{"compound": "Fe-Co-Pd-Pt compound Fe5Co2Pd2Pt", "space_group": "Amm2", "method": "GGA-PBEsol", "net moment [μB/atom]": 1.84}
{"compound": "copper(III) oxide", "space_group": "Pn-3m", "system": "in the unit cell of Ag2O3", "method": "TPSS", "net moment [μB/atom]": 0.00}
{"compound": "barium zirconium manganese oxide Ba2ZrMnO6", "space_group": "P4/mmm", "method": "BLYP", "remark": "not the ground state", "net moment [μB/atom]": 0.30}
{"compound": "C15 TaCo2", "system": "uniaxial [001] strain of +3.6%", "method": "GGA-PBE", "net moment [μB/atom]": 0.25}
{"compound": "iron monoantimonide", "space_group": "P63/mmc", "system": "in the ferromagnetic phase", "method": "LAK", "net moment [μB/atom]": 1.03}
{"compound": "manganese aluminum carbide Mn3AlC", "space_group": "Pm-3m", "experiment": "saturation moment per atom 0.726 μB (powder, 77 K, Faraday balance)", "method": "LDA", "net moment [μB/atom]": 1.30}
{"compound": "MoFeB", "space_group": "Fmmm", "method": "GGA-PBE", "net moment [μB/atom]": 0.00}
{"compound": "rock-salt erbium antimonide", "system": "(111) plane strained biaxially by -1%", "method": "LDA", "net moment [μB/atom]": 1.32}
{"compound": "LiMg14MnO16", "space_group": "P4/mmm", "method": "GGA-PBE", "net moment [μB/atom]": 0.12}
{"compound": "2H-silver nickelate", "space_group": "P63/mmc", "method": "PW91", "net moment [μB/atom]": 0.23}
{"compound": "Pb3Mn2Ge4O14", "space_group": "P321", "method": "PBE+U", "net moment [μB/atom]": 0.35}
{"compound": "iron telluride", "system": "isolated sheet", "method": "r²SCAN", "net moment [μB/atom]": 1.25}
{"compound": "hafnium vanadium selenide HfVSe4", "space_group": "P4/mmm", "method": "GGA-PBE", "net moment [μB/atom]": 0.33}
{"compound": "vanadium diselenide", "system": "isolated sheet, +1% in-plane biaxial strain", "method": "GGA-PBE", "net moment [μB/atom]": 0.33}
{"compound": "VRuO3", "space_group": "R3c", "method": "GGA-PBEsol", "net moment [μB/atom]": 0.20}
{"compound": "bismuth manganese vanadium oxide BiMn2VO7", "space_group": "Cm", "system": "(001) plane strained biaxially by +2%", "method": "WC", "net moment [μB/atom]": 0.73}
{"compound": "Gd-Y compound GdY", "space_group": "R-3m", "system": "in the unit cell of LaY", "method": "WC", "net moment [μB/atom]": 3.67}
{"compound": "Co-Cu-Al compound CoCuAl", "space_group": "F-43m", "system": "(111) plane strained biaxially by +1%", "method": "PW91", "net moment [μB/atom]": 0.29}
{"compound": "cesium vanadium bromide CsVBr3", "space_group": "P63/mmc", "system": "in the ferromagnetic phase", "method": "GGA-PBEsol", "net moment [μB/atom]": 0.60}
{"compound": "Mn-Co-Sn compound Mn3Co3Sn2", "space_group": "P-4m2", "system": "(001) plane strained biaxially by -1.6%", "method": "GGA-PBE", "net moment [μB/atom]": 1.52}
{"compound": "Cu3Au-type Pt3Ni", "method": "LDA", "remark": "not the ground state; doubtful", "net moment [μB/atom]": 0.21}
{"compound": "Co3Ni3Cd2N2", "space_group": "P4mm", "method": "GGA-PBEsol", "net moment [μB/atom]": 0.34}
{"compound": "barium ruthenate", "space_group": "Imma", "system": "in the unit cell of SrRuO3", "experiment": "unstrained BaRuO3 (3C cubic perovskite, Pm-3m): saturation moment per atom 0.16 μB", "method": "LDA", "net moment [μB/atom]": 0.21}
{"compound": "V-Sn compound VSn2", "space_group": "P6422", "method": "PW91", "net moment [μB/atom]": 0.26}